SnSc2I2 (R-3m) by r2SCAN+rVV10 => mean atomic volume 31 A^3/atom
Zr4RhPd (I422) by r²SCAN => mean atomic volume 20 A^3/atom
AuKO2 (Cmcm) by HSE => mean atomic volume 20 A^3/atom [measured: AuKO2 (Pmmm): volume = 15.75 Å³/atom (diffraction)]
chair graphane (CH) by r2SCAN+rVV10 => mean atomic volume 6 A^3/atom
BeRbSb (C2/m) by HSE => mean atomic volume 32 A^3/atom
AlPt2Sc (P6_3/mmc) by r²SCAN => mean atomic volume 17 A^3/atom
Hg2Hf3B4 (P-6m2) by r2SCAN+rVV10 => mean atomic volume 14 A^3/atom
AlLi3F6 (R3) by BEEF-vdW => mean atomic volume 10 A^3/atom
HF (Cmc2_1) by r²SCAN => mean atomic volume 9 A^3/atom
KC2N3 (Cmcm) by HSE06+D3 => mean atomic volume 13 A^3/atom [measured: KC2N3 (P21/c): volume = 17.37 Å³/atom (diffraction)]
RbOCN (P4/nmm) by r²SCAN => mean atomic volume 19 A^3/atom
Ti2PbCaO6 (Amm2) by r2SCAN+rVV10 => mean atomic volume 12 A^3/atom
ordered Cs1.5Na1.5Bi (R-3m) by r2SCAN+rVV10 => mean atomic volume 47 A^3/atom
ThAgRbF6 (P-6) by r²SCAN => mean atomic volume 16 A^3/atom
Ba2KH2I3 (I4mm) by r²SCAN => mean atomic volume 35 A^3/atom
Pd2HgH2 (I4/mmm) by r²SCAN => mean atomic volume 11 A^3/atom
Ga3MgLi2 (I4_1/amd) by r²SCAN => mean atomic volume 17 A^3/atom
CaSiC (Cmcm) by r2SCAN+rVV10 => mean atomic volume 15 A^3/atom
Mg4BaSb2Te2 (R-3m) by rev-vdW-DF2 => mean atomic volume 30 A^3/atom
orthorhombic GeS2 by r2SCAN+rVV10 => mean atomic volume 25 A^3/atom [measured: volume = 24.82 Å³/atom (diffraction)]
Lu2MgCd3 (Pmm2) by r2SCAN+rVV10 => mean atomic volume 23 A^3/atom
ordered Ba0.5Sr0.5S (R-3m) by HSE => mean atomic volume 30 A^3/atom
Ni2Ac (Fd-3m) by r²SCAN => mean atomic volume 18 A^3/atom
Mo2TaKO9 (Cm) by r²SCAN => mean atomic volume 15 A^3/atom